First-principles data

When La5Pb3 (P63/mcm) is measured, the formation enthalpy is -577 kJ/mol (300 K, direct isoperibol calorimetry). At the PET-OMAD-S (machine-learned potential) level, La₅Pb₃ (space group P6₃/mcm) (remark: doubtful: it relaxed to a cell whose proportions differ from the given one's by over 8%) shows an enthalpy of formation of -0.5 eV/atom.
At the DFT-r2SCAN level, L11 PtCu shows an enthalpy of formation of -0.2 eV/atom.
According to DFT (LDA), RuNi₂Cu (space group Cmmm) has a density of states N(E) averaged over approximately EF ± 0.2 eV of 1.377 states/eV per atom and an average Fermi velocity of 2.424 10⁵ m/s.
According to DFT-PBE, CdSnS₂ (space group R3̄m) has an elastic tensor component C33 of 86.98 GPa, an elastic tensor component C44 of 29.40 GPa, a Poisson's ratio (Hill) of 0.313, a longitudinal sound velocity vl (polycrystalline) of 4.302 km/s, a polycrystalline transverse sound velocity of 2.245 km/s and a θD from the mean sound velocity of 262.3 K.
At the PET-OMat-S (machine-learned potential) level, Y₂GeMoS₈ (space group I4̄m2) shows an average volume per atom of 25 A^3/atom.
Measurements on unstrained Rb2CrF6 (Fm-3m) find a volume of 17.20 Å³/atom (diffraction). At the DFT-PBE level, Rb₂CrF₆ (space group Fm3̄m) (biaxially strained by +1% in the (001) plane) shows an average volume per atom of 18 A^3/atom.
At the PET-OMat-S (machine-learned potential) level, Ag2In3 (space group C2/m) (at 2 GPa) shows an average volume per atom of 22 A^3/atom.
As measured, CdSe (F-43m) has a band gap of 1.7 eV (sphalerite, 300 K, direct). According to WC, zinc-blende CdSe (space group F-43m) has a calculated band gap of 0.5 eV.
According to DFT-PBE, ordered Sn₀.₂₅Si₀.₂₅Ge₀.₅ (space group R3m) has an energy relative to the P3m1 ordering with 33% unlike pairs of 0.673 meV atom⁻¹.
At the MACE-MPA-0 (machine-learned potential) level, PbRu₃O₈ (space group C2/m) (-1% uniaxial deformation along [001]) shows an E_strained − E_unstrained of 0.337 meV atom⁻¹ and a longitudinal stress in uniaxial tension (+) or compression (−) of -0.897 GPa.
At the DFT-PBEsol level, HfPt (space group Pm-3m) (on the lattice of HfRu) shows a mean NN distance of 2.774 Å and a Pt-site bond length averaged over the 8 nearest neighbours of 2.774 Å.
Measurements on GeSe (Pnma) find a bulk modulus of 37.9 GPa. According to DFT-PBE, cubic germanium selenide has a compression modulus of 59 GPa.
At the rVV10 level, WMo3Se2Te6 (space group Imm2) shows an average volume per atom of 25 A^3/atom.
At the GLLB-SC level, a sheet of ZrSnS4 shows a directionally averaged hole effective mass (harmonic mean) of 0.408 m₀.
According to Stillinger-Weber (force field), ordered CdS₀.₂Se₀.₈ (space group R3m) has a lowest ω_opt(Γ) (< 0 if imaginary) of 42.44 1/cm.
According to PET-OMat-S (machine-learned potential), In4AlP5 (space group R3m) (+1.2% biaxial strain in the (10-10) plane) has an average volume per atom of 26 A^3/atom.